Simulation summary

1. double perovskite barium magnesium tungstate, (001)-plane biaxial strain: +0.8%: HSE06@PBE computed bandgap energy 4.63 eV
2. Al6N5As in Cm, #8: DFT (PBE) computed bandgap energy 0.00 eV
3. GeSi9 in I-4m2, +1.6% uniaxial strain along [100]: DFT (PBEsol) computed bandgap energy 0.25 eV
4. B1 lead(II) telluride: hybrid DFT (HSE06) computed bandgap energy 1.26 eV [experiment: band gap 0.29 eV (bulk)]
5. ordered Hg3P0.5As0.5 in P-6m2, #187, under 0.5 GPa: revPBE computed bandgap energy 0.00 eV
6. CaHg2SnO5 in P3m1, #156: HSEsol computed bandgap energy 0.29 eV
7. MgCd2SSe2 in Imm2, #44, (001)-plane biaxial strain: -3.6%: HSE03 computed bandgap energy 1.84 eV
8. rock-salt lithium chloride: WC computed bandgap energy 6.30 eV [experiment: band gap 9.4 eV (rock salt, mostly low-temperature values)]
9. α-bismuth niobate: PBE0@PBE computed bandgap energy 5.19 eV [experiment: optical gap 3.08 eV (at an unstated temperature, by diffuse reflectance, on a polycrystal)]
10. 2H-tin(IV) sulfide, (0001)-plane biaxial strain: +2%: PBEsol+D3 computed bandgap energy 0.85 eV [experiment: unstrained SnS2 (CdI2 type, P-3m1): band gap 2.22 eV (single crystal, 300 K, indirect, allowed transitions, optical absorption)]
11. Sr2HfMnO6 in P4/mmm, #123, (001)-plane biaxial strain: +1.2%: DFT (PBEsol) (remark: not the ground state) computed bandgap energy 0.00 eV
12. Pt3Ge2 in Cmcm, -2.4% uniaxial strain along [010]: DFT (PBE) computed bandgap energy 0.00 eV